DFT results

formula  space group  case  theory  remark  calculated bandgap [eV]  expt.
ZnSnO3  C2/m  -  PBE0@PBE  -  3.07  ZnSnO3 (phase not stated): band gap 3.5 eV (1e+20 carriers per cm³)
RbBr  Pm-3m, #221  biaxial ε∥ = -2%, (001) plane  PBEsol+D3(BJ)  -  4.33  unstrained RbBr (rocksalt, Fm-3m): band gap 7.4 eV
BaSrHf2O6  P4/mmm  -  WC  -  3.63  -
4H diamond (C)  -  -  GW (G0W0 from PBE)  -  5.86  C (diamond, Fd-3m): band gap 5.5 eV (298 K)
GeSnO4  Cmmm, #65  lattice fixed to that of HfSnO4  HSE06  -  0.93  -
HfZr3O8  C222  +1.5% biaxial strain in the (100) plane  LDA  -  4.00  -
ScVSi2  Pmc21  +1.5% uniaxial strain along [001]  PBEsol  -  0.00  -
GaAlN2  P3m1  -3% biaxial strain in the (0001) plane  r²SCAN  -  3.26  -
MnOsSn  P63/mmc  -  LDA  -  0.00  -
In2TaVO8  Amm2  -1.2% uniaxial strain along [010]  PBE  -  3.20  -
SnSi4C5  P3m1, #156  biaxial ε∥ = -0.75%, (0001) plane  HSE06@PBE  -  1.62  -
β-cristobalite SiO2  I-42d, #122  biaxial ε∥ = +1.5%, (001) plane  GW (G0W0 from PBE)  -  8.77  unstrained SiO2 (amorphous, fused silica): band gap 9.0 eV (298 K)
BaSrO2  P4/mmm, #123  -  HSE06@PBE  -  3.70  -
WTiO4  I-4m2, #119  biaxial ε∥ = +1%, (001) plane  PBEsol+U  -  0.00  -
rhombohedral BiAlO3  R3c, #161  -  HSE06+D3(BJ)  -  4.17  -
InGaSSe  R3m  -  HSE06@PBE  -  1.56  -
alpha-cristobalite GeO2  P4_12_12, #92  uniaxially strained by +1% along [110]  PBE0@PBE  -  6.07  unstrained GeO2 (rutile, P42/mnm): band gap 4.68 eV
8H-SiC  P63mc  started as P63mc (form 1)  HSE06@PBE  -  2.71  band gap 2.86 eV (8H, indirect, exciton gap)
MgGeN2  P3m1, #156  -  TPSS  -  0.22  MgGeN2 (Pna21): band gap 4.28 eV (film, optical transmittance)
CdSiS2  P-6m2, #187  -  LDA+SOC  -  0.00  -
CrBr2  C2/m, #12  at a pressure of 6 GPa  rVV10  not the ground state  0.00  -
Li2ZnOSe  P4/mmm, #123  -  PBE0  -  1.87  -
LaScO3  P3m1, #156  -  HSE06  -  5.09  LaScO3 (Pnma): band gap 6.0 eV (onset of optical conductivity)
Li3As  Fm-3m, #225  -  GW (G0W0 from PBE)  -  1.88  -